Calculated properties

rhombohedral Co1 Rh1(10-10) slab [#166], 3.8 Å slab by DFT (r2SCAN) -> net moment 1.7 μB per atom
CaCuP [P63/mmc], S substituting for P, 1 in 8 by DFT (r2SCAN) -> density of states within about 0.4 eV of the Fermi level 0.295 states/eV per atom
rhombohedral SbI3, atomically thin sheet, 1-layer by PBE+D3(BJ) -> hole mass (harmonic mean over directions) 1.267 m_e
tetragonal ordered Hf0.5Zr0.5O2 [#115] by B3LYP -> calculated band gap 6.2 eV
zinc-blende HgSe [F-43m] by RPBE -> volume 32 Å³ per atom [measured: volume 28.15 Å³/atom (diffraction)]
tetragonal ordered Al0.75Ga0.25Te [#97] by PET-OMat-S (machine-learned potential) -> energy of formation -0.2 eV per atom
orthorhombic Hf1 O2(0 1 0) slab [#18], 7.7 Å slab by DFT-LDA -> ionization potential 4.1 eV
monoclinic Ag1 Al6 [#12], neutral Ag antisite on the Al site (next to 2 Ag and 10 Al), cell size N_atoms = 28 by DFT (PBE) -> density of states within about 0.4 eV of the Fermi level 0.410 states/eV per atom